Calculated properties

Q: What does PET-MAD-S 1.6 (machine-learned potential) give for CN in Pnnm?
A: The volume is 6.2 Å³/atom.

Task: estimate the DFT (r2SCAN) result for CdHg3S2Te2 in Amm2, #38.
Answer: volume 30.5 Å³/atom

Task: estimate the EAM (force field) result for Ag6Al in I4/mmm, #139.
Answer: volume 17.0 Å³/atom

Q: What does DFT (r2SCAN) give for Ga3As2Sb in Cmc21?
A: The volume is 24.7 Å³/atom.

Task: estimate the MACE-MPA-0 (machine-learned potential) result for Fe4Co3Mn in Pmmm, #47.
Answer: volume 11.5 Å³/atom

Task: estimate the DFT (r2SCAN) result for WSO2 in Cmmm.
Answer: volume 18.4 Å³/atom

Q: What does DFT (PBEsol) give for KGeVCl6 in P312, #149?
A: The volume is 27.5 Å³/atom.

Q: What does hybrid DFT (HSE06) give for RbLiGeF6 in P312?
A: The volume is 15.8 Å³/atom.

Task: estimate the MACE-MPA-0 (machine-learned potential) result for KRb2Sn2Cl8 in P-1, #2.
Answer: volume 44.7 Å³/atom

Q: What does MACE-MPA-0 (machine-learned potential) give for NiAs-type NiTe?
A: The volume is 18.7 Å³/atom.
Experimentally, NiTe (P63/mmc) has a volume of 18.15 Å³/atom (diffraction).

Task: estimate the PET-OMat-S (machine-learned potential) result for Ti4Ru in R-3m, #166.
Answer: volume 16.1 Å³/atom

Q: What does DFT (r2SCAN) give for CdSe in Pmmn, #59?
A: The volume is 31.4 Å³/atom.
Measurements on CdSe (P63mc) find a volume of 28.05 Å³/atom (diffraction).